Calculated properties

Compound  Space group  System  Functional  Remark  Calculated band-gap energy [eV]  expt.
KMg4Sb3 (potassium magnesium antimonide)  No. 166  -  GW (G₀W₀@HSE06)  -  1.58  -
ordered In0.75Ga0.25Se  No. 160  biaxial ε∥ = -1.5%, (0001) plane  rVV10  doubtful: the gap is so narrow that the bands may be crossed or inverted  0.12  -
Sn8PbSi (tin lead silicide)  No. 82  -  LDA  -  0.00  -
cubic SrGeO3  -  -  GAM  -  0.00  band gap = 2.7 eV (cubic perovskite)
Mg2Zn2STe2Se  No. 6  -  HSE06  -  1.82  -
HfCuSi2 (hafnium copper silicide)  No. 129  biaxial ε∥ = -1.2%, (001) plane  optB88-vdW  -  0.00  -
CdIn2SiN4  No. 121  -  r2SCAN  -  0.76  -
Zn3SSe2  No. 119  biaxial ε∥ = +1.6%, (001) plane  PBEsol  -  1.37  -
Hg6ZnS2Se5  No. 160  using the Cd6ZnS2Se5 cell parameters  PBE0  -  0.68  -
vacancy-ordered double perovskite Cs2TeBr6  -  using the Cs2TeCl6 cell parameters  DD-r2SCANH  -  3.18  unstrained Cs2TeBr6 (Fm-3m): optical gap = 2.2 eV (optical)
Ba2AlNbO6 (barium aluminum niobium oxide)  No. 225  -  QSGW  -  5.67  -
AlB2-type ScB2  -  -  HSE06  -  0.00  band gap = 0 eV (a metal, no gap)
Al7NAs6  R3  -  HSE06  -  1.93  -
Ba2ZnCuP2 (barium zinc copper phosphide)  No. 187  -  HISS  -  0.00  -
intermetallic Pd4NiAu  No. 123  -  LDA (VWN)  -  0.00  -
RuAsTe  No. 14  under +3.6% shear between [100] and [010]  GLLB-SC  -  1.36  -